Computed values

| crystal | space group | case | expt. | theory | remark | result |
|---|---|---|---|---|---|---|
| SnPtSe₄ | #164 | neutral Sn self-interstitial, 24-atom cell, from the pure elements | - | optB88-vdW | doubtful: it includes the strain energy of another functional's geometry | defect formation energy 2.12 eV |
| YCI | - | neutral missing C atom in a sheet, 24-atom cell | - | GGA-PBE | - | work function 4.38 eV |
| Ga₄TeSe₃ | #156 | neutral missing Ga atom (site 1 of 4), 32-atom cell, from the pure elements | - | PBE+D3(BJ) | - | defect formation energy 2.57 eV |
| Al₂MnCu | #123 | (110) surface, 4.0 Å film | - | GGA-PBE | - | mean distance to the nearest neighbour 2.543 Å; distance between the film's outermost nuclei 2.295 Å; shortest distance between two atoms 2.513 Å |
| PtPdSi₂ | #31 | (100) surface, 5.3 Å film | - | r²SCAN | - | work function 4.74 eV |
| SiGe₅N₈ | #6 | neutral missing N atom (site 1 of 8), 28-atom cell | - | GGA-PBEsol | - | mean outward shift of the defect site's first shell of neighbours -0.091 Å; largest shift of a host atom 0.339 Å |
| HfTi₂VO₈ | #65 | neutral missing O atom (next to 1 Hf, 1 Ti and 1 V), 24-atom cell | - | GGA-PBEsol | - | net spin moment of the cell 4 μB; largest spin moment on one atom 1.460 μB |
| In₂GaAs₃ | #156 | (112̄0) surface, 6.3 Å film | - | GGA-PBEsol | - | theoretical band gap 0.32 eV |
| T2-MgAl₂C₂ | - | - | a = 3.377, c = 5.807 Å (single crystal, single-crystal X-ray diffraction) | r²SCAN | - | lattice constant a 3.370 Å; lattice constant c 5.773 Å; density 2.993 g/cm³; mean distance to the nearest neighbour 2.099 Å; shortest distance between two atoms 2.000 Å |
| Pd₂SiGe | #26 | (010) surface, 6.2 Å film | - | DFT-LDA | - | density of states within about 0.2 eV of the Fermi level 0.460 states/eV per atom |
| hcp Mn | P63/mmc | (0001) surface, 12.0 Å film | - | MEAM (force field) | - | surface energy 1.35 J/m² |
| PdCoNi₅AgIn₄ | #25 | - | - | SevenNet-0 (machine-learned potential) | - | energy of formation 0.00 eV per atom |